Task: estimate the GW (G₀W₀@PBEsol) result for Cu2InGaO4 in P-3m1, #164 (lattice fixed to that of Cu2InAlO4).
Answer: calculated smallest direct gap 2.457 eV

As measured, SrCl2 (Fm-3m) has a band gap of 7.5 eV (Cl K and L2).
Q: What does GW (G₀W₀@PBE) give for fluorite-type strontium chloride?
A: The calculated smallest direct gap is 8.164 eV.

Q: What does HSE06@PBE give for an atomically thin sheet of germanium selenide (ε_biax = -1.5% in plane)?
A: The calculated smallest direct gap is 1.069 eV.

Q: What does DFT (PBEsol) give for HfSi3O8 in P2/m, #10?
A: The mean distance from the Hf site to its 6 nearest neighbours is 2.030 Å.

Task: estimate the PET-OMat-S (machine-learned potential) result for half-Heusler TaFeSb in F-43m (remark: without LO-TO splitting).
Answer: highest zone-center phonon frequency 261 cm⁻¹

Task: estimate the DFT-LDA result for CdZnS2 in P-4m2 (remark: without LO-TO splitting).
Answer: highest zone-center phonon frequency 319 cm⁻¹

Q: What does DFT (PBEsol) give for PbCdSSe in P3m1 (+0.5% uniaxial strain along [11-20])?
A: The volume is 24.6 Å³ per atom.

Q: What does DFT (PBE) give for Ta6CP5 in P2/m (remark: doubtful: it includes the strain energy of another functional's geometry)?
A: The formation energy is -0.49 eV per atom.

Task: estimate the optB88-vdW result for cubic SrSnO3 in Pm-3m.
Answer: shear modulus (Hill average) 90.75 GPa, Young's modulus (Hill average) 222.5 GPa, elastic constant C11 265.8 GPa, elastic constant C12 70.10 GPa and elastic constant C44 86.32 GPa

Q: What does DFT-LDA give for AuTeI in P2_1/c, #14 (+3% equibiaxial strain in (010), other strain components zero) (remark: doubtful: it includes the strain energy of another functional's geometry)?
A: The energy relative to the unstrained cell is 17.29 meV/atom.

Q: What does MACE-MPA-0 (machine-learned potential) give for AlP2N3 in Fmm2, #42 (remark: doubtful: it includes the strain energy of another functional's geometry)?
A: The formation energy is 0.10 eV per atom.

Task: estimate the DFT (PBEsol) result for HfZr2TiO8 in C2/m.
Answer: volume 12.0 Å³ per atom

Task: estimate the GFN1-xTB (tight binding) result for ordered NiGe0.25Si0.75 in Pm, #6 (under biaxial strain of +1.6% in the (001) plane) (remark: doubtful: it relaxed to a cell whose proportions differ from the given one's by over 8%).
Answer: volume 14.0 Å³ per atom

Q: What does DFT (PBEsol) give for ScPdSn in F-43m (on the lattice of ThPdSn)?
A: The calculated band gap is 0.00 eV.

Q: What does DFT (PBE) give for Co3NiSi8 in I4/mmm, #139 (ε_[110] = +1.5%, uniaxial)?
A: The lattice constant a is 5.407 Å, the lattice constant c is 10.66 Å, the density is 4.906 g/cm³, the mean distance to the nearest neighbour is 2.320 Å, the shortest distance from Co to its first shell of neighbours is 2.317 Å and the longest distance from Co to its first shell of neighbours is 2.330 Å.

Task: estimate the DFT (PBEsol) result for Ti3Ta2Cu5 in P3m1.
Answer: density of states within about 0.2 eV of the Fermi level 0.960 states/eV per atom